First-principles data

At the HSE06+D3 level, tetragonal Pb₁₈PdTiO₂₂ (I4) shows a calculated band gap with SOC of 2.14 eV, a ρ of 9.47 g cm⁻³ and an E_compound − E_competing phases of 68 meV per atom. According to DFT (r2SCAN), the (210) surface of FeB-type lanthanum monosilicide (Pnma) has a γ_surf of 0.87 J m⁻². At the hybrid DFT (HSE06) level, orthorhombic CuGaTeSe (I2₁2₁2₁) shows a calculated minimum direct band gap of 1.23 eV. As measured, CuGaTeSe (I-42d) has a band gap of 1.4 eV (film, optical transmittance and reflectance). At the DFT (r2SCAN) level, the (100) surface of tetragonal Ag₁₆Ga₇SbB₈S₃₂ (I-4) (remark: perhaps lowered by a distortion) shows a γ_surf of 0.59 J m⁻². According to DFT (r2SCAN), BaBS3 (P21/c) has a formation energy from the elements of -1.29 eV per atom. According to DFT (PBEsol), the (012) surface of orthorhombic Co₂NiGe₂ (Pmma) (without spin polarization) has a γ_surf of 2.08 J m⁻². At the hybrid DFT (HSE06) level, orthorhombic AgNiF₃ (Cmcm) shows a calculated minimum direct band gap of 3.97 eV. According to r2SCAN+rVV10, the (100) surface of monoclinic ZrNi₃As₂ (C2/m) (without spin polarization) has a γ_surf of 1.56 J m⁻². At the DFT (r2SCAN) level, the (131) surface of orthorhombic TiNbOs (Cmcm) shows an E_ads(F) from r2SCAN of -2.375 eV. According to hybrid DFT (HSE06), Ag4TeS5 (Cm) has a calculated energy gap of 1.27 eV. At the B3LYP level, monoclinic Lu₇Bi₈MnO₃₂ (C2) (remark: with spin-orbit coupling) shows an E_compound − E_competing phases of 95 meV per atom. At the DFT (PBEsol) level, the (331) surface of cubic ZrNi₄Sn (F-43m) (without spin polarization) shows a γ_surf of 1.97 J m⁻².